Simulation summary

β-gold monoselenide, (010) slab, slab thickness = 7.5 Å by r²SCAN => ionization energy 5.06 eV
Ga$_{2}$TeSe (#156) by PBE+D3(BJ) => K$_{0}$ 29 GPa
B1 lead(II) selenide, (001) slab, slab thickness = 6.2 Å by rSCAN => E$_{vac}$ − E$_{CBM}$ 2.99 eV; vs measured: PbSe (Fm-3m): electron affinity 4.2 eV
wolframite indium tantalate, (001) slab, slab thickness = 5.2 Å by r2SCAN+rVV10 => E$_{surf}$ 1.61 J/m2
YScInN$_{3}$, (110) slab, t ≈ 10 Å, outermost Y atoms replaced with La by HSE06 => E$_{vac}$ − E$_{CBM}$ 2.15 eV
CaAu$_{5}$ (#216), neutral missing Ca atom (VCa), supercell size: 24 atoms by PBE => DOS within ~0.4 eV of E$_{F}$ 0.223 states/eV per atom
Lu$_{2}$HgS$_{4}$ (#227) by PBEsol => E$_{form}$ -1.56 eV atom⁻¹
CrO3 (Ama2), Cl substituting for O (site 2 of 3), 1 in 24 by LDA => total magnetic moment per cell 1 Bohr magnetons, highest spin magnetic moment among all atomic sites 0.959 Bohr magnetons
In$_{3}$AsSb$_{2}$ (#119), (100) slab, slab thickness = 4.5 Å by PBEsol => ionization energy 4.81 eV
rocksalt hafnium mononitride, (001) slab, slab thickness = 9.1 Å by PBEsol => DOS within ~0.2 eV of E$_{F}$ 0.433 states/eV per atom
Co$_{2}$NiPt$_{2}$CuAl$_{6}$ (#25) by PBE (remark: doubtful: it includes the strain energy of another functional's geometry) => energy of mixing ΔE$_{mix}$ (reference states: Co$_{2}$Ni$_{3}$CuAl$_{6}$ and Co$_{2}$Pt$_{3}$CuAl$_{6}$, both in space group Pmm2) 2.940 meV/atom
alpha-titanium (#194), (10$\bar{1}$0) slab, slab thickness = 7.6 Å by PBE => average nearest-neighbor distance 2.804 Å, slab thickness d between the centres of the outermost atoms 5.769 Å, shortest interatomic distance d$_{min}$ 2.796 Å
L12 LaPb$_{3}$ (#221) by rev-vdW-DF2 => calculated VBM–CBM gap 0.00 eV; vs measured: band gap 0 eV (a metal, no gap)
AgAl$_{6}$ (#12) by PBEsol => V/N 16.4 A^3/atom
PdNiSi$_{2}$ (#31), (100) slab, slab thickness = 6.8 Å by PBEsol => work function Φ 4.71 eV
CuZnS$_{2}$ (#156) by PBE => lattice parameter along the a axis 3.763 Å, c-axis length 12.35 Å, calculated density 4.234 g/cm^3, average nearest-neighbor distance 2.301 Å, shortest interatomic distance d$_{min}$ 2.274 Å
chromium trichloride, 2D slab by r²SCAN => highest spin magnetic moment among all atomic sites 2.893 Bohr magnetons
wurtzite cadmium(II) sulfide by PBE+D3(BJ) => E$_{form}$ -0.70 eV atom⁻¹; vs measured: formation enthalpy -144 kJ/mol (298 K)
Ca2SrPBi (P4/mmm) by PBE => lattice parameter along the a axis 4.343 Å, c-axis length 8.651 Å, calculated density 4.149 g/cm^3, average nearest-neighbor distance 2.953 Å, shortest interatomic distance d$_{min}$ 2.747 Å
tungsten sulfoselenide (#187), Bi-for-S substitution (BiS) (site 2 of 2), 1/12 substitution by r²SCAN (remark: doubtful) => total magnetic moment per cell 0.920 Bohr magnetons
chalcopyrite ZnSnAs2 (I-42d), S substituting for As, 6.25% S by PBE => calculated occupied-unoccupied gap 0.000 eV
gallium sesquisulfide (#167), (11$\bar{2}$0) slab, slab thickness = 9.3 Å by HSE06@PBE => E$_{vac}$ − E$_{CBM}$ 5.45 eV
CsRbH$_{2}$ (#123) by r²SCAN => calculated VBM–CBM gap 2.49 eV
FeB-type hafnium monosilicide, (100) slab, slab thickness = 10.3 Å by MACE-MPA-0 (machine-learned potential) => E$_{surf}$ 2.28 J/m2